When Mg substituting for Ga in GaAl2As3 in P3m1 (1 in 4) is calculated with HSE06 hybrid DFT (remark: doubtful: the k-mesh, or the interpolation on it, may be too coarse), the computed widest gap near the Fermi level is 1.875 eV and the net spin moment of the cell is 0.000 μB. We ran HSEsol on the cesium silver selenide Cs5AgSe3 in P31m and found that its computed widest gap near the Fermi level is 1.683 eV and its computed gap between filled and empty levels is 1.683 eV. When a neutral Al-on-In antisite defect (site 3 of 5) in indium aluminum phosphide In5AlP6 in P1 (24-atom host supercell) is calculated with HSE06@PBE, the computed widest gap near the Fermi level is 1.823 eV and the computed gap between filled and empty levels is 1.823 eV. We ran HSE06 hybrid DFT on N substituting for O (site 1 of 6) in Pb3ZrTi2O9 in Pmm2 (11.1% N) and found that its computed widest gap near the Fermi level is 1.472 eV, its computed gap between filled and empty levels is 0.517 eV, its net spin moment of the cell is 1 μB and its largest spin moment on one atom is 0.543 μB. When the magnesium cadmium zinc sulfide MgCdZnS3 in P3m1 is calculated with PBE+D3, the computed widest gap near the Fermi level is 0.798 eV and the computed gap between filled and empty levels is 0.798 eV. We ran PBE+D3 on a neutral Sr-on-Ba antisite defect in strontium barium hydride SrBaH4 in P4/mmm (24-atom host supercell) and found that its computed widest gap near the Fermi level is 0.785 eV and its computed gap between filled and empty levels is 0.785 eV. When YScSi2O7 in C2 is calculated with HSE06 hybrid DFT, the computed widest gap near the Fermi level is 6.590 eV and the computed gap between filled and empty levels is 6.590 eV. When a Si dopant on a Ga site in GaAl3P3As in Cm (biaxially strained by -1% in the ordered crystal's own (001) plane, 1 out of 4) is calculated with DFT (PBEsol), the computed widest gap near the Fermi level is 1.216 eV and the computed gap between filled and empty levels is 0.000 eV. When a neutral vacancy on the O sublattice in scandium indium oxide ScInO3 in R3c (40-atom host supercell) is calculated with r2SCAN meta-GGA, the computed widest gap near the Fermi level is 2.370 eV and the computed gap between filled and empty levels is 2.370 eV. When a neutral Se vacancy (site 4 of 4) in WMo3S4Se4 in Pm (24-atom cell) is calculated with PBE0, the computed widest gap near the Fermi level is 1.809 eV and the computed gap between filled and empty levels is 1.809 eV. We ran HSE06 hybrid DFT on GaAl5N6 in Cm and found that its computed widest gap near the Fermi level is 4.936 eV and its computed gap between filled and empty levels is 4.936 eV. Experimentally, undoped Si3N4 (amorphous) has a band gap of 5.0 eV (298 K). When a neutral Si interstitial in β-Si3N4 in P63/m (28-atom cell) is calculated with PBE+D3, the computed widest gap near the Fermi level is 1.858 eV and the computed gap between filled and empty levels is 0.937 eV. We ran r²SCAN+D3(BJ) on a neutral vacancy on the Sn sublattice in cesium tin(IV) iodide in Fm-3m (36-atom host supercell) and found that its computed widest gap near the Fermi level is 0.299 eV and its computed gap between filled and empty levels is 0.000 eV. We ran DFT (PBE) on a Ti dopant on a Sc site (site 2 of 2) in yttrium scandium indium nitride Y3Sc2In3N8 in Pm (substitution level 1/4) (remark: doubtful: the moment doesn't fit the electron count, so bands are partly filled on this k-mesh) and found that its computed widest gap near the Fermi level is 1.212 eV and its computed gap between filled and empty levels is 0.000 eV. Experimentally, undoped Li3N (P6/mmm) has a band gap of 2.2 eV (300 K). We ran HSE06 hybrid DFT on a neutral vacancy on the Li sublattice (2-fold site) in alpha-lithium nitride (32-atom host supercell) and found that its computed widest gap near the Fermi level is 0.773 eV, its computed gap between filled and empty levels is 0.572 eV and its largest spin moment on one atom is 0.360 μB. In the lab, Mg0.25Zn0.75O (alloy, wurtzite, P63mc) shows a band gap of 3.8 eV (film, 300 K, optical absorption). We ran DFT (PBEsol) on a neutral vacancy on the O sublattice (site 1 of 4) in magnesium zinc oxide MgZn3O4 in Pm (32-atom host supercell) and found that its computed widest gap near the Fermi level is 2.173 eV and its computed gap between filled and empty levels is 2.173 eV. Experiment gives undoped PbF2 (Fm-3m) a band gap of 5.84 eV (298 K, reflectance). We ran r2SCAN meta-GGA on In substituting for Pb in alpha-PbF2 in Pnma (25% In) and found that its computed widest gap near the Fermi level is 2.648 eV and its computed gap between filled and empty levels is 0.000 eV. When HfTiO4 (orthorhombic, Pbcn) is measured, the optical gap is 3.42 eV (film, as deposited, indirect allowed transition, XPS Hf:Ti 0.48:0.52, optical absorption). When a neutral Ti-on-Hf antisite defect in hafnium titanate in P-42_1m (24-atom host supercell) is calculated with DFT (PBEsol), the computed widest gap near the Fermi level is 2.082 eV and the computed gap between filled and empty levels is 2.082 eV. When In3GaTeSe3 in P3m1 is calculated with PBE+D3(BJ), the computed widest gap near the Fermi level is 0.283 eV and the computed gap between filled and empty levels is 0.283 eV. When Cd4Zn2S3Se3 in P3m1 is calculated with WC, the computed widest gap near the Fermi level is 0.420 eV and the computed gap between filled and empty levels is 0.420 eV. When Si2CO6 in C2 is calculated with HSE06@PBE, the computed widest gap near the Fermi level is 8.069 eV and the computed gap between filled and empty levels is 8.069 eV. When Cd0.5Zn0.5S0.5Se0.5 (wurtzite, P63mc) is measured, the band gap is 2.43 eV (film, 300 K, optical transmission). We ran DFT (PBE) on a neutral vacancy on the Zn sublattice in CdZnSSe in P3m1 (biaxial ε_∥ = -1.5%, (0001) plane in the ordered lattice's basis, cell size 36 atoms) and found that its computed widest gap near the Fermi level is 1.006 eV and its computed gap between filled and empty levels is 0.000 eV. When Zn substituting for Sb in BiSbSeTe2 in R3m (1 in 7) is calculated with r²SCAN+rVV10, the computed widest gap near the Fermi level is 0.379 eV and the computed gap between filled and empty levels is 0.000 eV. When a neutral vacancy on the S sublattice (6-fold site) in barium tin sulfide Ba3SnS5 in I4/mcm (36-atom host supercell) is calculated with PBEsol0, the computed widest gap near the Fermi level is 3.566 eV and the computed gap between filled and empty levels is 3.566 eV.